{"compound": "Mo2SSe3", "space_group": "P-6m2", "system": "-1% biaxial strain in the (0001) plane", "method": "HSE06@PBE", "calculated bandgap energy [eV]": 0.86}
{"compound": "PZT 50/50", "space_group": "I4mm", "method": "PBE", "calculated bandgap energy [eV]": 2.22}
{"compound": "SnPtS2Se2", "space_group": "P3m1", "method": "LAK", "calculated bandgap energy [eV]": 0.86}
{"compound": "SiC3", "space_group": "Imm2", "method": "GFN1-xTB (tight binding)", "calculated bandgap energy [eV]": 0.79}
{"compound": "YVS6", "system": "sheet", "method": "LDA", "remark": "not the ground state; doubtful", "calculated bandgap energy [eV]": 0.00}
{"compound": "Ge2SSe", "system": "2D form, +0.5% biaxial strain in its plane", "method": "HSE06", "calculated bandgap energy [eV]": 1.56}
{"compound": "cubic germanium monotelluride", "space_group": "Fm-3m", "method": "HSE06", "calculated bandgap energy [eV]": 0.55, "expt.": "GeTe (amorphous): optical gap = 0.5 eV (300 K, photon energy where absorption coefficient is 100 cm-1, optical absorption)"}
{"compound": "Pt4S3Se5", "space_group": "P3m1", "method": "HSE03", "calculated bandgap energy [eV]": 0.00}
{"compound": "Si5C3Ge2", "space_group": "I-4m2", "system": "-1.6% biaxial strain in the (001) plane", "method": "PBEsol", "calculated bandgap energy [eV]": 0.00}
{"compound": "NbVSe4", "space_group": "P21/c", "system": "no spin", "method": "HSEsol", "calculated bandgap energy [eV]": 0.00}
{"compound": "GeSiSb2O", "space_group": "Cc", "method": "PBEsol", "calculated bandgap energy [eV]": 0.00}
{"compound": "In3PAs2", "space_group": "Imm2", "method": "LDA", "calculated bandgap energy [eV]": 0.00, "expt.": "In3PAs2 (alloy, F-43m): band gap = 0.7 eV (0 K, transmission edge and photoluminescence)"}